formula & symmetry & theory & result & experiment \\
\hline
In3CuK2Se6 & C2/c & optB86b-vdW & unit cell dimension a 11.521 Å; cell parameter along the b axis 11.524 Å; unit-cell edge length c 21.386 Å; beta 97.92 deg & - \\
rutile RuO2 & - & vdW-DF2 & unit cell dimension a 4.609 Å; unit-cell edge length c 3.196 Å & a = 4.51, c = 3.11 Å (tetragonal) \\
calcium ferrite-type In2SrO4 & - & SCAN & unit cell dimension a 9.825 Å; cell parameter along the b axis 3.271 Å; unit-cell edge length c 11.504 Å & a = 9.809, b = 3.265, c = 11.449 Å (diffraction, on the paper's own axes) \\
BaTe4O9 & C2/c & LDA & unit cell dimension a 19.069 Å; cell parameter along the b axis 4.383 Å; unit-cell edge length c 22.848 Å; beta 112.46 deg & - \\
Fe2P-type Pt2Ge & P-62m & B3LYP & unit cell dimension a 6.821 Å; unit-cell edge length c 3.644 Å & a = 6.67, c = 3.52 Å (C22) \\
full-Heusler VRu2Ge & - & LAK & unit cell dimension a 6.052 Å & - \\
RbCuZrSe3 & Cmcm & r2SCAN0 & unit cell dimension a 3.910 Å; cell parameter along the b axis 15.282 Å; unit-cell edge length c 10.217 Å & a = 3.895 Å (single crystal, 293 K, single-crystal X-ray diffraction, on the paper's own axes) \\
MnGeP2 chalcopyrite & - & GGA-PBE & unit cell dimension a 5.543 Å; unit-cell edge length c 10.584 Å & - \\
BiVO2(SeO3)2 & P21/c & rev-vdW-DF2 & unit cell dimension a 6.811 Å; cell parameter along the b axis 7.171 Å; unit-cell edge length c 27.204 Å; beta 90.39 deg & - \\
perovskite ZnKF3 & Pm-3m & r2SCAN+rVV10 & unit cell dimension a 4.027 Å & a = 4.05 Å \\
TaCaO2N & Pmc21 & vdW-DF-cx & unit cell dimension a 7.776 Å; cell parameter along the b axis 5.541 Å; unit-cell edge length c 5.657 Å & - \\
Sn2P2Se6 & P21/c & optB86b-vdW & unit cell dimension a 6.916 Å; cell parameter along the b axis 7.666 Å; unit-cell edge length c 11.643 Å; beta 124.64 deg & a = 6.808, b = 7.682, c = 11.667 Å (single crystal, 293 K, single-crystal X-ray diffraction, on the paper's own axes) \\
Rb5Li6B11O22 & C2 & GGA-PBE & unit cell dimension a 11.839 Å; cell parameter along the b axis 7.179 Å; unit-cell edge length c 14.033 Å; beta 107.91 deg & - \\
SnCs2P2Se6 & P21/c & PBE+D3 & unit cell dimension a 10.182 Å; cell parameter along the b axis 13.086 Å; unit-cell edge length c 10.770 Å; beta 94.35 deg & - \\
hexagonal Na3Sb & - & PBE0 & unit cell dimension a 5.330 Å; unit-cell edge length c 9.480 Å & a = 5.355, c = 9.496 Å (Na3As type) \\
ZnCr2Se4 & Fd-3m & GGA-PBEsol & unit cell dimension a 10.396 Å & a = 10.494 Å (spinel) \\
rock-salt RbBr & Fm-3m & vdW-DF3-opt2 & unit cell dimension a 6.834 Å & a = 6.855 Å (rock-salt) \\
cubic La2O3 & Ia-3 & rVV10 & unit cell dimension a 11.457 Å & a = 11.4 Å (powder) \\
LiN3 & C2/m & r²SCAN & unit cell dimension a 5.549 Å; cell parameter along the b axis 3.298 Å; unit-cell edge length c 4.853 Å & a = 5.627, b = 3.319, c = 4.979 Å (on the paper's own axes) \\
CdI2-type MnI2 & - & GGA-PBEsol & unit cell dimension a 4.051 Å; unit-cell edge length c 6.875 Å & a = 4.17, c = 6.83 Å (CdI2 type (C6)) \\
MgBr2 & P-3m1 & rVV10 & unit cell dimension a 3.875 Å; unit-cell edge length c 6.234 Å & a = 3.815 Å (CdI2 type) \\
Heusler MnRu2Si & - & revPBE+D3 & unit cell dimension a 5.832 Å & a = 5.887 Å (L21, 298 K) \\
InTi2C MAX phase & - & B3LYP & unit cell dimension a 3.153 Å; unit-cell edge length c 14.224 Å & a = 3.13, c = 14.06 Å (MAX phase) \\
zincblende HgSe & F-43m & HSE06 & unit cell dimension a 6.179 Å & a = 6.08 Å (zincblende) \\